Simulation summary

| Formula | Symmetry | Case | Method | Remark | Result | measured |
|---|---|---|---|---|---|---|
| monoclinic SnGe₁₁Si₂ | Cm, no. 8 | neutral Si interstitial (Siᵢ), 42 atoms per supercell, pure elements as reference | HSE06 | doubtful: it includes the strain energy of another functional's geometry | E_form 3.97 eV | - |
| tetragonal ZrSc₄ | I4/m, no. 87 | - | PBEsol | without LO-TO splitting | top zone-centre optical mode 215 cm-1 | - |
| monoclinic NiCo₂B | C2, no. 5 | substitutional Cu impurity at the Ni site (CuNi), 1-in-8 replacement | PBEsol | - | lattice parameter a 11.83 angstrom; cell parameter along the b axis 4.099 angstrom; lattice parameter c 8.368 angstrom; avg. dopant–NN distance (13 neighbors) 2.409 angstrom; relative variation of the volume per atom 0.315 % | - |
| tetragonal AgPdSc₂ (110) | P4/mmm, no. 123 | 11.7 Å thick film | PET-MAD-S 1.6 (machine-learned potential) | - | surface formation energy 1.27 J m-2 | - |
| hexagonal NaGeP (11-20) | P6₃mc, no. 186 | 7.2 Å thick film | PBEsol | - | surface formation energy 0.75 J m-2 | - |
| GeS2 | P42/nmc | - | evGW0@r2SCAN | - | calculated maximum gap around the Fermi energy 2.921 eV; calculated energy separation between the highest filled and lowest empty states 2.921 eV | GeS2 (phase not stated): band gap = 3.4 eV |
| tetragonal AlGa₂Co₃ (110) | P4/mmm, no. 123 | 6.0 Å thick film | r2SCAN | - | density of states within about 0.2 eV of the Fermi energy 0.779 states/eV per atom | - |
| trigonal Al₄N₂PAs | P3m1, no. 156 | substitutional Si impurity at the As site (SiAs), 1-in-4 replacement | HSE06 | - | density of states within about 0.4 eV of the Fermi energy 0.058 states/eV per atom | - |
| tetragonal Cu₅ScY₄ | P4/mmm, no. 123 | - | r2SCAN | - | volume per atom 20.0 Å^3/atom | - |
| tetragonal Sc₂MgSi₂ | P4/mbm, no. 127 | - | SCAN+rVV10 | doubtful: it includes the strain energy of another functional's geometry | formation enthalpy -0.72 eV per atom | - |
| cubic IrCa₆Sr₂ (111) | Fm-3m, no. 225 | 19.5 Å thick film | r2SCAN | - | average nearest-neighbor distance ⟨d_NN⟩ 3.036 angstrom; distance between the top and bottom atomic planes of the slab 16.40 angstrom; shortest interatomic contact 2.731 angstrom | - |
| monoclinic Sb₃Te₂Se₂ (001) | C2/m, no. 12 | 14.3 Å thick film | HSE06 | - | density of states within about 0.2 eV of the Fermi energy 0.248 states/eV per atom | - |
| monoclinic CSi₇ (100) | C2/m, no. 12 | 7.5 Å thick film | PBEsol | - | surface formation energy 0.07 J m-2 | - |
| orthorhombic NiYGe₃ (100) | Cmmm, no. 65 | 8.1 Å thick film | HISS | - | calculated band gap 0.00 eV | bulk NiYGe3 (Cmmm): band gap = 0 eV (a metal, no gap) |
| rhombohedral Hg₃CdSeS₃ | R3m, no. 160 | - | r2SCAN | - | crystallographic density D_x 6.880 g/cm3; average nearest-neighbor distance ⟨d_NN⟩ 2.572 angstrom; lattice parameter a 8.465 angstrom; lattice parameter c 10.38 angstrom; average distance from Se to its 4 nearest neighbors 2.654 angstrom; average distance from S to its 4 nearest neighbors 2.573 angstrom | - |
| ScRhPtSn | I-4m2 | (100) surface, 6.3 Å film | LDA | - | density of states within about 0.2 eV of the Fermi energy 0.641 states/eV per atom | - |
| cubic Cu₃Ti₃O | Fd-3m, no. 227 | substitutional In impurity at the Cu site (InCu) (12-fold site), 1-in-12 replacement | r2SCAN | doubtful: the average over energy may be far from the value at the Fermi level itself, and can even change the other way | density of states within about 0.4 eV of the Fermi energy 0.842 states/eV per atom | - |
| Hf2ZrC3 | C2/m | neutral C vacancy (next to 3 Hf and 3 Zr), 24-atom cell, from the pure elements | HSE06 | doubtful: it includes the strain energy of another functional's geometry | E_form 1.36 eV | - |
| orthorhombic Al₃NiPt₂Ti₂Hf | Amm2, no. 38 | - | r2SCAN | doubtful: the cell and its end members may not have kept one structure | ΔH_mix relative to Hf₃Pt₂NiAl₃ (P-62m) and Ti₃Pt₂NiAl₃ (P-62m) 11.95 meV atom⁻¹ | - |
| tetragonal Pt₃RhRu₄ | P4mm, no. 99 | - | PET-OMAD-S (machine-learned potential) | - | B_0 293 GPa | - |
| tetragonal TaSiTe | P4/nmm, no. 129 | - | SG4 | - | density of states within about 0.4 eV of the Fermi energy 0.440 states/eV per atom | - |
| Co4NiAl3 | Cmmm | - | PBEsol | - | volume per atom 11.0 Å^3/atom | - |
| orthorhombic Zn₁₃Au₃ | Amm2, no. 38 | neutral Zn-on-Au antisite (ZnAu) (next to 1 Au and 11 Zn), 32-atom cell, Au-rich growth conditions | PBEsol | doubtful | E_form 0.78 eV | - |
| orthorhombic PdCo₆Rh | Amm2, no. 38 | - | BEEF-vdW | - | density of states within about 0.4 eV of the Fermi energy 0.896 states/eV per atom; near-E_F spin polarization -47.98 %; highest spin magnetic moment among all atomic sites 1.740 Bohr magnetons | - |
| triclinic Sn₂NbTaS₄Se₄ | P-1, no. 2 | - | LDA | doubtful: it includes the strain energy of another functional's geometry | ΔH_mix relative to NbSnS₂Se₂ (C2/m) and TaSnS₂Se₂ (C2/m) -0.675 meV atom⁻¹ | - |
| orthorhombic Zn₂MoHf₂ (100) | Cmmm, no. 65 | 7.3 Å thick film | r2SCAN+SOC | doubtful | density of states within about 0.2 eV of the Fermi energy 1.005 states/eV per atom | - |
| trigonal ZrHf₃Se₄Te₄ | P3m1, no. 156 | substitutional As impurity at the Te site (AsTe) (site 2 of 4), 1-in-12 replacement | rev-vdW-DF2 | - | density of states within about 0.4 eV of the Fermi energy 0.268 states/eV per atom | - |
| rhombohedral TlSmS₂ | R-3m, no. 166 | - | MGGAC | - | density of states within about 0.2 eV of the Fermi energy 1.204 states/eV per atom; average electron speed at the Fermi level 0.879 10⁵ m/s; near-E_F spin polarization 93.73 %; highest spin magnetic moment among all atomic sites 4.999 Bohr magnetons | - |
| Y2TaNbO8 | P1 | N substituting for O (site 3 of 8), 1 in 24 | HSE06 | doubtful | calculated maximum gap around the Fermi energy 2.368 eV | - |
| hexagonal AuPd₂Sc₃Mg₃ (10-10) | P-62m, no. 189 | 18.7 Å thick film | PBEsol | - | electron work function 3.46 eV | - |
| BaMg2Zn2Ge2 | R-3m | Sb substituting for Ge, 1 in 8 | optB88-vdW | - | density of states within about 0.4 eV of the Fermi energy 0.242 states/eV per atom | - |
| Al2Cu | P21/m | (010) surface, 9.7 Å film | PBEsol | - | electron work function 4.33 eV | - |